DFT results

Within r2SCAN, HfTiNiSi3 (Amm2) is found to have a computed electronic band gap of 0.00 eV.
Na3Sr3AsSb2 (P-62m) (at 6 GPa) was studied in HSE06, where its computed electronic band gap equals 1.66 eV.
chalcopyrite CuBS2 (ε_[110] = +1%, uniaxial) was studied in HISS, where its computed electronic band gap equals 3.19 eV. In experiments on unstrained CuBS2 (I-42d), the band gap is 3.61 eV (powder, UV-Vis diffuse reflectance).
rock-salt HfN (Fm-3m, No. 225) (ε_[111] = -2.4%, uniaxial) was studied in PBEsol+SOC, where its computed electronic band gap equals 0.00 eV. In experiments on unstrained HfN (Fm-3m), the band gap is 0 eV (a metal, no gap).
Within DD-RSH-CAM, ordered Na0.5Rb0.5TaS2 (P-3m1, No. 164) is found to have a computed electronic band gap of 1.22 eV.
KSbTe2 (P4mm, No. 99) was studied in PBEsol, where its computed electronic band gap equals 0.22 eV.
Within r2SCAN+rVV10, Mo6RuCo (Pm-3, No. 200) (with the lattice vectors of V6RuCo) is found to have a computed electronic band gap of 0.00 eV.
Within DD-r2SCANH, BeScAlSe4 (I-4, No. 82) (with the lattice vectors of BeGaAlSe4) is found to have a computed electronic band gap of 3.56 eV.